Computed values

Compound; Symmetry; Case; Method; Remark; Result; lab value
Mo4S3O5; -; ultrathin sheet; PBE0@PBE; doubtful; ionization potential 6.15 eV; -
Ga4S3Te3; Immm; -; MACE-MPA-0 (machine-learned potential); "doubtful: it relaxed to a cell whose proportions differ from the given one's by over 8%; without LO-TO splitting"; top optical phonon 192 cm⁻¹; -
MoReSe4; P-6m2; -; rev-vdW-DF2; -; volume 20.3 Å³ per atom; -
GeSi2O6; C222; -0.75% uniaxial strain along [001]; GGA-PBEsol; -; "energy relative to the unstrained cell 0.206 meV/atom; uniaxial stress, positive in tension -0.578 GPa"; -
Pb2TiSnO6; P4/mmm; -; LDA; -; mean electron mass 0.28 electron masses; -
chalcopyrite ZnGeP2; I-42d; +0.5% uniaxial strain along [001]; GGA-PBEsol; -; volume 19.7 Å³ per atom; unstrained ZnGeP2 (I-42d): volume = 20.05 Å³/atom (diffraction)
HfSnTe4; Imma; -; GGA-PBEsol; -; volume 31.1 Å³ per atom; -
LaScRu2O6; R3; -; GGA-PBE; -; "density of states within about 0.2 eV of the Fermi level 0.477 states/eV per atom; spin polarisation near the Fermi level -80.60 %; largest spin moment on one atom 0.792 μB"; -
ZrTa2N3; I4/mmm; -; r²SCAN; -; volume 11.1 Å³ per atom; -
Ca3P2; P-3m1; -; AM05; -; hole mass (harmonic mean over directions) 0.429 m_e; -
SiPSe3; P21/c; -; HSE06@PBE; -; calculated band gap 2.08 eV; -
HfGeO4; P-4m2; -; r²SCAN; -; mean electron mass 0.29 electron masses; -
EuSm2S4; I-42d; -; PBE+U; -; energy of formation -2.37 eV per atom; -
PbCdSSe; R3m; -; GGA-PBE; -; volume 29.6 Å³ per atom; -
BaCaHf2O6; P4/mmm; -; LDA; -; calculated band gap 3.46 eV; -
BiSbSTe2; R3m; +1.2% biaxial strain in the (0001) plane; PBE+D3(BJ); -; mean electron mass 0.19 electron masses; -
IrCoSi2; P4/mmm; -; PET-OMat-S (machine-learned potential); doubtful: it relaxed to a cell whose proportions differ from the given one's by over 8%; volume 12.1 Å³ per atom; -
NbMoIr6; P-6m2; -; vdW-DF2; -; density of states within about 0.2 eV of the Fermi level 0.511 states/eV per atom; -
Bi2Sb2Te3Se3; -; ultrathin sheet, -0.8% biaxial strain in its plane; HSE06@PBE; -; calculated smallest direct gap 1.115 eV; -
Ga3PAsSb; P3m1; -; r²SCAN; -; calculated band gap 0.00 eV; -
Na9Ga4; Cmcm; at 1 GPa; r²SCAN; -; volume 24.5 Å³ per atom; -
CdHgZn3S5; R3m; -; GGA-PBEsol; -; "lattice constant a 3.910 Å; lattice constant c 48.67 Å; density 5.177 g/cm³; mean distance to the nearest neighbour 2.372 Å; shortest distance from Zn to its first shell of neighbours 2.312 Å; longest distance from Zn to its first shell of neighbours 2.369 Å"; -
Mg2Sn2STe3; Pmmm; -; PET-MAD-S 1.6 (machine-learned potential); -; energy of formation -0.66 eV per atom; -
MgZnV2F10; C2; -; GGA-PBEsol; -; net moment 0.29 μB per atom; -
Sr2TiSnO6; P4/mmm; -0.5% uniaxial strain along [100]; rigid-ion Morse (force field); -; "energy relative to the unstrained cell 0.247 meV/atom; uniaxial stress, positive in tension -1.250 GPa"; -
BaSb2O6; P-31m; -; r²SCAN; -; volume 15.8 Å³ per atom; volume = 15.59 Å³/atom (294 K, diffraction)
WPI; -; ultrathin sheet, -1.5% biaxial strain in its plane; GGA-PBE; -; "mean distance to the nearest neighbour 2.567 Å; height between the outermost atoms 3.510 Å; shortest distance from W to its first shell of neighbours 2.419 Å; longest distance from W to its first shell of neighbours 2.419 Å"; -
InGaNAs; R3m; +2% uniaxial strain along [0001]; GGA-PBE; -; "lattice constant a 3.796 Å; lattice constant c 19.14 Å; density 5.703 g/cm³; mean distance to the nearest neighbour 2.166 Å; shortest distance from Ga to its first shell of neighbours 1.975 Å; longest distance from Ga to its first shell of neighbours 1.975 Å"; -
Ti6AlBSb; P-6; -; PET-OMat-S (machine-learned potential); -; elastic constant C44 91.24 GPa; -
CsCl-type RuSi; Pm-3m; +3.6% shear strain between [001] and [110]; GGA-PBE; -; "energy relative to the unstrained cell 2.873 meV/atom; shear stress 2.300 GPa"; -
LiLaHfTiO6; F-43m; at 2.5 GPa; GGA-PBE; doubtful; hole mass (harmonic mean over directions) 1.448 m_e; -
rock-salt YSe; Fm-3m; at 2 GPa; LDA (VWN); -; calculated band gap 0.00 eV; YSe (Fm-3m) at ambient pressure: band gap = 0 eV (a metal, no gap)